{"formula": "Sc2InAl3Cd3O12", "sg": "Cm", "case": "on the lattice of Sc2InAl3Mg3O12", "xc": "r2SCAN", "effective mass of electrons [m₀]": 0.47}
{"formula": "SiC", "sg": "P3m1, no. 156", "xc": "PBEsol", "bulk modulus K [GPa]": 210, "experiment": "SiC (β (cubic), F-43m): bulk modulus = 224 GPa"}
{"formula": "ZrS2", "case": "two-dimensional (2D) nanosheet, uniaxial ΔL/L0 = +4.8% along the in-plane direction orthogonal to a shortest lattice vector", "xc": "PBEsol", "CBM depth below vacuum [eV]": 5.28}
{"formula": "CSi2O6", "sg": "C222", "xc": "LDA", "D_calc [g/cm^3]": 2.640, "average nearest-neighbor distance [Å]": 1.475, "lattice parameter a [Å]": 4.868, "unit cell dimension b [Å]": 8.093, "c [Å]": 5.242, "mean distance d_avg of the 4 nearest atoms from the C site [Å]": 1.366}
{"formula": "PtCo2Fe3", "sg": "P-3m1, no. 164", "xc": "EAM (force field)", "mean atomic volume [Å^3/atom]": 11.5}
{"formula": "PbMgFe4", "sg": "P-6m2, no. 187", "case": "pressurized to 10 GPa", "xc": "SCAN", "total magnetic moment per atom [μ_B/atom]": 1.72}
{"formula": "AlIn3P4", "sg": "Pm, no. 6", "xc": "PBEsol", "hole effective mass mh* harmonically averaged over directions [m₀]": 0.226}
{"formula": "Fe3AuZn2", "sg": "P-3m1", "xc": "PBE", "mean density of states in a window of roughly ±0.2 eV centred on EF [states/eV per atom]": 0.643, "electron spin polarization in an energy window around EF [%]": -45.51, "maximum spin magnetic moment on a single atom [μB]": 2.475}
{"formula": "RuSrO3", "sg": "Cmcm, no. 63", "case": "pressurized to 5 GPa", "xc": "PBEsol", "mean atomic volume [Å^3/atom]": 11.5, "experiment": "RuSrO3 (Pnma) at ambient pressure: volume = 12.08 Å³/atom (diffraction)"}
{"formula": "CuCoNb", "sg": "Imma, no. 74", "case": "-2.4% strain applied along the [001] axis", "xc": "PBEsol", "mean density of states in a window of roughly ±0.2 eV centred on EF [states/eV per atom]": 1.282, "electron spin polarization in an energy window around EF [%]": 4.54, "maximum spin magnetic moment on a single atom [μB]": 0.219, "total energy per atom referenced to zero strain [meV atom⁻¹]": 4.312, "uniaxial stress (+ tensile, − compressive) [GPa]": -4.499}
{"formula": "Ag3Ni2Co", "sg": "Cm, no. 8", "xc": "PBEsol", "electron spin polarization in an energy window around EF [%]": -74.11, "maximum spin magnetic moment on a single atom [μB]": 1.770}
{"formula": "HfZrSe4", "sg": "I41/a", "xc": "PBE", "hole effective mass mh* harmonically averaged over directions [m₀]": 0.342}
{"formula": "Hf2Mg3O7", "sg": "Cmc2_1, no. 36", "case": "(001) biaxial strain, ε = +4.5%", "xc": "PBEsol", "remark": "doubtful", "hole effective mass mh* harmonically averaged over directions [m₀]": 1.189}
{"formula": "Y2Sc5N7", "sg": "C2/m, no. 12", "xc": "MACE-MPA-0 (machine-learned potential)", "bulk modulus K [GPa]": 183}
{"formula": "ZrTi3Si4", "sg": "Pm", "case": "at 2 GPa", "xc": "PET-MAD-S 1.6 (machine-learned potential)", "mean atomic volume [Å^3/atom]": 15.4}
{"formula": "NbTaSb2O10", "sg": "Pm, no. 6", "xc": "PET-OMat-S+D3(BJ) (machine-learned potential)", "lowest zone-centre optic mode frequency (negative when imaginary) [cm-1]": -33.83}